DFT results

formula & space group & case & measured & method & remark & result \\
\hline
SnO$_2$ (tin dioxide) & P3$_1$21 & (0001) face, film 10.6 angstroms in thickness & bulk SnO2 (rutile, P42/mnm): band gap = 3.8 eV (powder, UV-vis-NIR diffuse reflectance) & GGA-PBE & - & theoretical lowest direct band-gap energy E$_{dir}$ 1.784 eV \\
Sc2AlN3 & Immm & (001) surface, 9.2 Å film & - & GGA-PBEsol & - & E$_{vac}$ − E$_{CBM}$ 2.5 eV \\
MnP (manganese phosphide) & - & (001)-oriented slab, approximately 9 Å thick, with As on the outermost P sites & - & RPBE & - & DOS near E$_F$ (about ±0.2 eV) 0.691 states/eV per atom; spin polarisation near the Fermi level -12.12 %; maximum atom-resolved spin moment 2.566 Bohr magnetons \\
PbSnSSe & R3m & - & - & PET-OMat-S (machine-learned potential) & - & lowest optical phonon frequency at Γ (imaginary shown as negative) 20.67 cm^-1 \\
CuFeCl4 & C2/m & sheet, 1 layer & - & rev-vdW-DF2 & - & energy of cleavage 0.2 J m-2 \\
(001)-oriented rocksalt silver chloride surface & - & film 14.0 angstroms in thickness & AgCl (Fm-3m): ionisation energy = 6 eV (photoemission threshold) & PBE0@PBE & - & E$_{vac}$ − E$_{VBM}$ 7.1 eV \\
InGaSe2 & R3m & sheet, 1 layer & - & LDA & doubtful & E$_{vac}$ − E$_{CBM}$ 4.8 eV \\
Pt₃SSe₄Te & Cm, no. 8 & neutral Te antisite on the Se site (site 4 of 4), 27-atom cell, μi = μi(pure element) & - & PET-OMat-S (machine-learned potential) & doubtful: it includes the strain energy of another functional's geometry & defect formation energy 0.4 eV \\
(010)-oriented TiMo surface & Cmmm & film 7.0 angstroms in thickness & - & LDA & - & workfunction 5.0 eV \\
ordered Hf$_{0.5}$Zr$_{0.5}$TaSi$_2$ & Pmm2 & neutral vacancy on the hafnium sublattice, calculated in a cell of 32 atoms & - & r²SCAN & - & DOS near E$_F$ (about ±0.4 eV) 0.495 states/eV per atom \\
InGaMgO$_4$ & R3m & neutral vacancy on the magnesium sublattice, 28-atom host supercell, chemical potentials taken from the elemental phases & - & GGA-PBEsol & - & defect formation energy 9.2 eV \\
NbSiC$_2$ & R3m & neutral vacancy on the carbon sublattice (next to 3 Nb and 1 Si), calculated in a cell of 28 atoms & - & r²SCAN & - & DOS near E$_F$ (about ±0.4 eV) 0.338 states/eV per atom \\
WN (tungsten mononitride) & P6$_3$/mmc & tantalum substitutional on tungsten (site 2 of 2), 1-in-16 replacement & - & r²SCAN+SOC & doubtful: it includes the strain energy of another functional's geometry & ΔE$_{sub}$ -2.0 eV \\
ε-indium monoselenide & - & isolated sheet, layer count 3 & - & PET-OMAD-S+D3(BJ) (machine-learned potential) & - & energy of cleavage 0.5 J m-2 \\
1T-TiTe2 & P-3m1 & neutral H interstitial, 27-atom cell, Te-rich & - & PET-OMat-S (machine-learned potential) & doubtful: it includes the strain energy of another functional's geometry & defect formation energy 0.5 eV \\
CdSnGe$_2$Te$_2$ & R3m & isolated sheet, layer count 2 & - & PBE+D3(BJ) & - & theoretical band gap 0.0 eV \\
Ni2SiGe & Pmc21 & (110) surface, 8.7 Å film & - & GGA-PBE & doubtful: it includes the strain energy of another functional's geometry & surface energy σ 1.3 J m-2 \\
ZrTaNb$_2$N$_4$ & P3m1 & bismuth substitutional on niobium (site 1 of 2), -2.4% biaxial strain in the (0001) plane, 1/8 doping & - & LAK & - & DOS near E$_F$ (about ±0.4 eV) 0.260 states/eV per atom \\
GaSe (gallium selenide) & P-6m2 & isolated sheet, layer count 2 & GaSe (phase not stated): electron affinity = 3.35 eV & PBE+D3(BJ) & - & E$_{vac}$ − E$_{CBM}$ 4.0 eV \\
NaBiS$_2$ (sodium bismuth sulfide) & R-3m & (11-20) face, film 8.1 angstroms in thickness & - & revPBE+D3(BJ) & - & E$_{vac}$ − E$_{VBM}$ 4.7 eV \\
In$_2$AlGa$_3$Sb$_2$As$_4$ & C2 & - & - & r²SCAN & - & electron band mass 0.03 m_0 \\
bixbyite yttrium oxide & - & neutral vacancy on the yttrium sublattice (site 1 of 2), calculated in a cell of 40 atoms & - & GGA-PBE & - & average outward displacement of the defect's nearest neighbors 0.246 Å; largest displacement magnitude among host-lattice atoms 0.303 Å \\
AuCuFe$_2$Bi$_2$ & - & (001)-oriented slab, approximately 8 Å thick, with Sb on the outermost Bi sites & - & GGA-PBE & - & net magnetization 1.0 μ_B/atom \\
ordered FeAl$_{0.5}$Ga$_{0.5}$F$_5$ & C2/m & - & - & GGA-PBE & - & maximum atom-resolved spin moment 3.665 Bohr magnetons; mixing enthalpy with respect to Immm FeAlF$_5$ and Immm FeGaF$_5$ 1.278 meV per atom \\
(11-20)-oriented Sn$_2$GeSeTe$_2$ surface & P3m1 & film 6.5 angstroms in thickness & - & GGA-PBE & - & E$_{vac}$ − E$_{VBM}$ 4.7 eV \\
(101)-oriented D0c Pt$_3$Al surface & - & film 4.5 angstroms in thickness & - & GGA-PBEsol & - & theoretical band gap 0.0 eV \\
TaS2 & - & sheet & - & GGA-PBE & - & lattice constant a 3.341 Å; average nearest-neighbor distance 2.485 Å; vertical height h between the lowest and highest atoms 3.132 Å; average bond length from Ta to its 6 closest atoms 2.485 Å \\
GeSi$_3$C$_3$Sn & P3m1 & antimony substitutional on germanium, 1-in-4 replacement & - & LDA & doubtful: it includes the strain energy of another functional's geometry & ΔE$_{sub}$ 1.0 eV \\
Sn (tin) & Fm-3m & - & Sn (I41/amd): volume = 27.05 Å³/atom (diffraction) & r²SCAN & - & atomic volume 27 Å^3/atom \\
rocksalt nickel oxide & - & - & - & GGA-PBE & not the ground state; doubtful & net magnetization 0.7 μ_B/atom \\
HfSnS$_4$ & P2/m & isolated sheet, 1-layer slab & - & HSEsol & - & E$_{vac}$ − E$_{VBM}$ 7.2 eV \\
TaVCN & Cm & - & - & MACE-MPA-0 (machine-learned potential) & - & ΔH$_f$ -0.6 eV/atom \\